DFT-PBE predicts that orthorhombic Ni$_{3}$LaB in No. 74 has an a-axis length of 4.938 Å, a lattice parameter b of 7.109 Å and a c of 8.268 Å. As measured, Ni3LaB (Imma) has a = 4.97, b = 7.134, c = 8.3 Å (X-ray diffraction, on the paper's own axes).
DFT-PBEsol predicts that monoclinic Ir$_{2}$Sr$_{3}$S$_{7}$ in No. 12 has an a-axis length of 6.307 Å, a lattice parameter b of 6.368 Å, a c of 12.81 Å, a mass density of 5.786 g/cm3, a mean nearest-neighbour (NN) spacing of 2.515 Å and a ∠(a, c) of the conventional cell of 103.5 degrees.
DFT-PBE gives CdZnTe2 in P3m1 (-2.4% biaxial strain in the (0001) plane) an a-axis length of 4.401 Å, a c of 7.567 Å, a mass density of 5.666 g/cm3, a mean nearest-neighbour (NN) spacing of 2.708 Å, a minimum first-shell distance around Te of 2.672 Å and a longest Te–X distance (X = first-shell neighbor) of 2.843 Å.
DFT-PBEsol predicts that layered alpha-AlLiO$_{2}$ ((0001) in-plane biaxial strain of +1.2%) has an a-axis length of 2.837 Å, a c of 14.14 Å, a mass density of 3.331 g/cm3, a mean nearest-neighbour (NN) spacing of 1.975 Å, a minimum first-shell distance around Li of 2.117 Å and a longest Li–X distance (X = first-shell neighbor) of 2.117 Å. Experimentally, unstrained AlLiO2 (R-3m) has a = 2.799, c = 14.18 Å. Experimentally, unstrained AlLiO2 (α, R-3m) has a density of 3.41 g/cm³.